How well do first-principles methods describe RbBS2 (R-3c)?

### Lattice constant a
| source | value | notes |
|---|---|---|
| HSE06 | 16.04 Å | calculated |
| lab | 15.813 Å | diffraction |

### Lattice constant c
| source | value | notes |
|---|---|---|
| HSE06 | 9.16 Å | calculated |
| lab | 8.804 Å | diffraction |

### Volume
| source | value | notes |
|---|---|---|
| PET-OMAD-S (machine-learned potential) | 26.8 Å³/atom | calculated |
| r2SCAN+rVV10 | 26.49 Å³/atom | calculated |
| HSE06 | 28.34 Å³/atom | calculated |
| r2SCAN | 27.56 Å³/atom | calculated |
| the RPA on the volume (on r2SCAN's orbitals) | 26.48 Å³/atom | calculated |
| PBEsol | 26.82 Å³/atom | calculated |
| lab | 26.48 Å³/atom | diffraction |